DFT results

optB88-vdW gives TaMoCN [P3m1] a total DOS at the Fermi energy of 0.254 states/eV per atom and an average electron speed at the Fermi level of 3.492 10⁵ m/s.

LDA predicts that cubic AlOs₂Mo [No. 225] (remark: without LO-TO splitting) has a highest optical phonon frequency at Γ of 321 cm^-1.

WC predicts that Cd2HgTe3 [I-4m2] (-2.4% biaxial strain in the (001) plane) has a calculated min. direct gap of 0.299 eV.

PBE+D3(BJ) predicts that antiperovskite SnSr₃O [No. 221] (under uniaxial strain of -3% in the [110] direction, other dimensions fixed) has a strain energy of 8.098 meV per atom and a uniaxial stress (tension positive) of -3.340 GPa.

PBEsol predicts that a two-dimensional structure of PbZrS₂Se₂ (remark: doubtful) has a work function Φ of 6.05 eV.

CHGNet 0.3.0 (machine-learned potential) gives orthorhombic Cd₂ZnMgO₄ [No. 36] ((010) in-plane biaxial strain of -3.6%) a strain energy of 11.70 meV per atom and an average in-plane stress (tensile positive) of -3.393 GPa.

PBEsol+U gives monoclinic CuVBr₂F [No. 10] (pressurized to 5 GPa) a calculated bandgap energy of 0.98 eV.

PBEsol gives SiO2 [P6222] (at 4 GPa) (remark: without LO-TO splitting) a highest optical phonon frequency at Γ of 1212 cm^-1. Measurements on SiO2 (rutile (stishovite), P42/mnm) at ambient pressure find a highest zone-centre phonon of 967 cm⁻¹ (Raman scattering).

PET-OMAD-S+D3(BJ) (machine-learned potential) predicts that orthorhombic Ga₃PAsSb [No. 44] has a volume of 22.8 Å^3/atom.

mBJ gives monoclinic Zn₄CdMgO₆ [No. 8] a calculated bandgap energy of 2.39 eV.

PBEsol predicts that orthorhombic SnSi₂C₃ [No. 44] (remark: doubtful) has a mean electronic dielectric constant ε_∞ of 8.098 and a zero-frequency electronic refractive index (directional average) of 2.846.

HSE06@PBE gives tetragonal ZnMgF₄ [No. 141] (pressurized to 7.5 GPa) a calculated bandgap energy of 6.92 eV.

HSE06@PBE gives monoclinic AlGa₃N₄ [No. 8] a calculated bandgap energy of 3.93 eV. In the lab, Al0.25Ga0.75N (alloy) shows an optical gap of 4.2 eV (film, nanostructure, 10 K, approximate absorption edge, waveguide layer in GaN quantum dot heterostructure, photoluminescence excitation).

PET-OMat-S (machine-learned potential) gives orthorhombic NbVO₄ [No. 65] a volume of 11.6 Å^3/atom.

rev-vdW-DF2 predicts that monoclinic Mg₂TeS [No. 8] (remark: doubtful: it includes the strain energy of another functional's geometry) has a heat of formation of -1.21 eV atom⁻¹.

PBEsol predicts that cubic CoVSi [No. 216] has a hole eff. mass (directional harmonic avg.) of 0.670 m_e.

PET-OMat-S+D3(BJ) (machine-learned potential) predicts that tetragonal GaAlN₂ [No. 123] ([110] axis strained uniaxially by -0.5%) has a volume of 8.9 Å^3/atom.

LDA gives CdI2-type MgBr₂ [No. 164] (+1% (0001) biaxial strain, out-of-plane dimension fixed) a strain energy of 1.333 meV per atom and an average in-plane stress (tensile positive) of 0.798 GPa.

r2SCAN gives chalcopyrite-type SnZnSb₂ ([001] axis strained uniaxially by +1.6%) a volume of 31.7 Å^3/atom.

GFN1-xTB (tight binding) predicts that rhombohedral In₇PAs₆ [No. 146] ((11-20) in-plane biaxial strain of +3%) has a strain energy of 11.20 meV per atom and an average in-plane stress (tensile positive) of 2.206 GPa.

SevenNet-l3i5 (machine-learned potential) predicts that CoPtPdZn [Pmm2] has a heat of formation of -0.21 eV atom⁻¹.

PBE gives tetragonal Cd₂PtLu [No. 123] a density of states N(E) averaged over approximately E_F ± 0.2 eV of 0.479 states/eV per atom and an average electron speed at the Fermi level of 6.505 10⁵ m/s.

PBEsol predicts that tetragonal NbScO₄ [No. 115] (remark: without LO-TO splitting) has a highest optical phonon frequency at Γ of 659 cm^-1.

MACE-MPA-0 (machine-learned potential) gives tetragonal CoLaPS [No. 129] a C11 of 158.0 GPa, a C12 of 39.86 GPa, a C13 of 104.8 GPa, a C33 of 174.6 GPa and a C44 of 64.11 GPa.

PBEsol gives CaF2-type CoSi₂ ([111] axis strained uniaxially by -3%) a volume of 12.3 Å^3/atom. When unstrained CoSi2 (Fm-3m) is measured, the volume is 12.87 Å³/atom (diffraction).

PBEsol gives glaserite-type NaK₃Se₂O₈ [No. 164] ([1-100] axis strained uniaxially by +1.5%) a strain energy of 0.511 meV per atom and a uniaxial stress (tension positive) of 0.677 GPa.

r2SCAN gives lonsdaleite Ge ((10-10) in-plane biaxial strain of +2.4%) a strain energy of 13.61 meV per atom and an average in-plane stress (tensile positive) of 3.724 GPa.

PBEsol predicts that Na3LiS4 [P-6m2] (-3% uniaxial strain along [0001]) (remark: doubtful) has a mean electronic dielectric constant ε_∞ of 4.507.

HSE06@PBE gives ZnSO4 [Pnma] (+1.6% uniaxial strain along [010]) a calculated bandgap energy of 6.13 eV.

PET-MAD-S 1.6+D3(BJ) (machine-learned potential) predicts that orthorhombic GaNaK₂As₂ [No. 72] (remark: without LO-TO splitting) has a highest optical phonon frequency at Γ of 236 cm^-1.

PBE predicts that trigonal HgSiNP [No. 156] has a Voigt–Reuss–Hill shear modulus of 42.44 GPa, an E_VRH of 109.6 GPa, a C11 of 139.7 GPa, a C12 of 51.32 GPa, a C13 of 49.26 GPa and a C33 of 219.7 GPa.

PBEsol predicts that monoclinic WSnO₅ [No. 6] (remark: doubtful) has an average electron effective mass of 0.45 m_e.